First-principles data

WRuIrCo (Pmmm, No. 47), uniaxial strain ε = -0.75% along [100]; PBEsol; a-axis lattice constant: 3.683 Å; b: 3.745 Å; c-axis lattice parameter: 3.826 Å; calculated density: 16.87 g/cm3; avg. NN distance r_NN: 2.626 Å; d_min(Ir–first shell): 2.626 Å
CuP2BiSe6 (P-31c, No. 163), uniaxial strain ε = +1.5% along [11-20]; PBE+D3(BJ); a-axis lattice constant: 6.510 Å; c-axis lattice parameter: 12.88 Å; calculated density: 5.615 g/cm3; avg. NN distance r_NN: 2.328 Å; d_min(P–first shell): 2.214 Å; longest P–X distance (X = first-shell neighbor): 2.266 Å; vs expt.: unstrained CuP2BiSe6 (P-31c): a = 6.541, c = 13.263 Å (single crystal, 293 K, single-crystal X-ray diffraction)
ordered Hf0.5Ti0.5O2 (C2/m, No. 12), biaxially strained by +1% in the (010) plane; PBE; a-axis lattice constant: 11.10 Å; b: 3.926 Å; c-axis lattice parameter: 7.800 Å; calculated density: 6.056 g/cm3; avg. NN distance r_NN: 1.964 Å; d_min(O–first shell): 1.887 Å; vs expt.: unstrained Hf0.5Ti0.5O2 (Pbcn): density = 7.21 g/cm³
ordered Ba0.5Ca0.5ZrO3 (P4/mmm, No. 123), pressurized to 12 GPa; PBE; a-axis lattice constant: 4.093 Å; c-axis lattice parameter: 8.180 Å; calculated density: 5.524 g/cm3; avg. NN distance r_NN: 2.200 Å; d_min(O–first shell): 2.002 Å; longest O–X distance (X = first-shell neighbor): 2.088 Å